First-principles data

Calculations on Cl substituting for S (site 1 of 3) in Cs2Ag2ZrS3Se (space group P1) (1 in 12) with HSE06 hybrid DFT yield a calculated widest gap in the density of states around EF of 1.737 eV, a calculated energy gap between occupied and unoccupied states of 0.928 eV, a net magnetic moment of the simulation cell (spin only) of 1 Bohr magnetons and a largest atomic spin magnetic moment of 0.295 Bohr magnetons. With PET-OMAD-S (machine-learned potential), we obtain for Mg8ScPt6 (space group R-3) a bulk elastic modulus of 92 GPa. With DFT (PBEsol), we obtain for the gold tin arsenide AuSnAs (space group No. 5) a Voigt–Reuss–Hill shear modulus of 23.18 GPa, a Young's modulus (Voigt–Reuss–Hill average) of 60.64 GPa, a VRH Poisson's ratio of 0.308, an isotropic aggregate VP of 3.058 km/s, a S-wave velocity of the polycrystalline material of 1.610 km/s and a Debye temperature (elastic) of 185.3 K. With r²SCAN+rVV10, we obtain for Y4Cu4O4SeS3 (space group I4mm) a hole eff. mass (directional harmonic avg.) of 0.828 m0. Calculations on Cs2LuAgF6 (space group Fm-3m) with N12-SX yield a calculated VBM–CBM gap of 4.82 eV. Calculations on coesite (SiO2) with DFT-LDA (remark: doubtful: it includes the strain energy of another functional's geometry) yield a formation energy from the elements of -3.07 eV/atom. As measured, SiO2 (C2/c) has a formation enthalpy of -216.4 kcal/mol (coesite). Calculations on AuAg2Sn (space group I-4m2) with r2SCAN meta-GGA yield a cell parameter a of 4.376 Å and a cell parameter along the c axis of 7.902 Å. With HSE06+D3, we obtain for a 2D sheet of In2Ga2S3Se (space group No. 8) (1L) (remark: doubtful) a VBM depth below vacuum of 6.74 eV. With HSE06 hybrid DFT, we obtain for the (001) surface of Ta2Ru (space group I4/mmm) (19.3 Å film) an electron work function of 4.27 eV. With AM05, we obtain for As_Se (4-fold site) in CuBSe2 (space group No. 12) (substitution level 1/16) (remark: doubtful: it includes the strain energy of another functional's geometry) a ΔE_sub of 1.06 eV. With HSE12, we obtain for PrBi2O4I (space group No. 123) (remark: doubtful: the run may have ended in a false, metastable or unconverged electronic or spin state) a largest atomic spin magnetic moment of 1.858 Bohr magnetons. Calculations on the vanadium ruthenium germanide V12RuGe3 (space group No. 47) with HSE06 hybrid DFT yield a mean density of states in a window of roughly ±0.4 eV centred on EF of 0.663 states/eV per atom. Calculations on As_Te in a sheet of WSTe (substitution level 1/12) with DFT (PBEsol) yield a calculated widest gap in the density of states around EF of 1.225 eV and a calculated energy gap between occupied and unoccupied states of 0.000 eV. Calculations on the (001) surface of CaMgIn (space group Pnma) (13.1 Å film) with HSE06 hybrid DFT yield an electron work function of 3.18 eV. Calculations on rock-salt InSe(001) surface (8.7-Å-thick slab) with r2SCAN meta-GGA yield an electron work function of 4.33 eV. Measurements on InSe (R3m) find a work function of 4.5 eV ((001) face, XPS secondary-electron cutoff). Calculations on In substituting for Hf (10-fold site) in Hf3Te2 (space group I4/mmm) (1 in 15) with DFT-LDA (remark: doubtful: it includes the strain energy of another functional's geometry) yield a ΔE_sub of 0.58 eV. Calculations on the (010) surface of AgF2 (space group Pbcn) (15.9 Å film) with r2SCAN meta-GGA (remark: doubtful) yield an electron work function of 7.41 eV. Calculations on TaV3B4 (space group Cm) with DFT (PBEsol) yield an atomic volume of 9.5 Å^3/atom. With DFT-LDA, we obtain for V_Al^× in In2Al2AsSb3 (space group No. 115) (pure-element reservoirs, 32-atom supercell) (remark: doubtful: it includes the strain energy of another functional's geometry) an E_f of 2.77 eV. With r2SCAN meta-GGA, we obtain for Al_Zn in sodium zinc phosphide NaZnP (space group No. 194) (substitution level 1/8) (remark: doubtful: the moment doesn't fit the electron count, so bands are partly filled on this k-mesh) a calculated widest gap in the density of states around EF of 1.009 eV and a calculated energy gap between occupied and unoccupied states of 0.000 eV. Calculations on Fe substituting for Cr in Ba3Cr2O8 (space group R-3m) (1 in 4) with DFT (PBEsol) yield a mean density of states in a window of roughly ±0.4 eV centred on EF of 0.378 states/eV per atom, a spin polarisation near the Fermi level of 87.61 %, a net magnetic moment of the simulation cell (spin only) of 6 Bohr magnetons and a largest atomic spin magnetic moment of 2.572 Bohr magnetons. Calculations on F substituting for O (site 3 of 3) in Ba2YFe3O8 (space group P4/mmm) (12.5% F) with HISS (remark: not the ground state) yield a mean density of states in a window of roughly ±0.4 eV centred on EF of 0.000 states/eV per atom, a net magnetic moment of the simulation cell (spin only) of 14 Bohr magnetons and a largest atomic spin magnetic moment of 4.212 Bohr magnetons. With r2SCAN meta-GGA, we obtain for Cu substituting for Co (8-fold site) in FeCo3Al2 (space group P4/mmm) (1 in 12) (remark: doubtful: the cells may be in different spin or electronic states, so their differences needn't come from the stated change) a mean density of states in a window of roughly ±0.4 eV centred on EF of 0.287 states/eV per atom, a spin polarisation near the Fermi level of 30.72 % and a net magnetic moment of the simulation cell (spin only) of 22.11 Bohr magnetons. Calculations on Cd2MgZn3S6 (space group Pm) with B3PW91 (remark: doubtful: it includes the strain energy of another functional's geometry) yield an alloy formation enthalpy from the R3m parent compounds CdZn2S3 and CdMg2S3 of 2.807 meV per atom.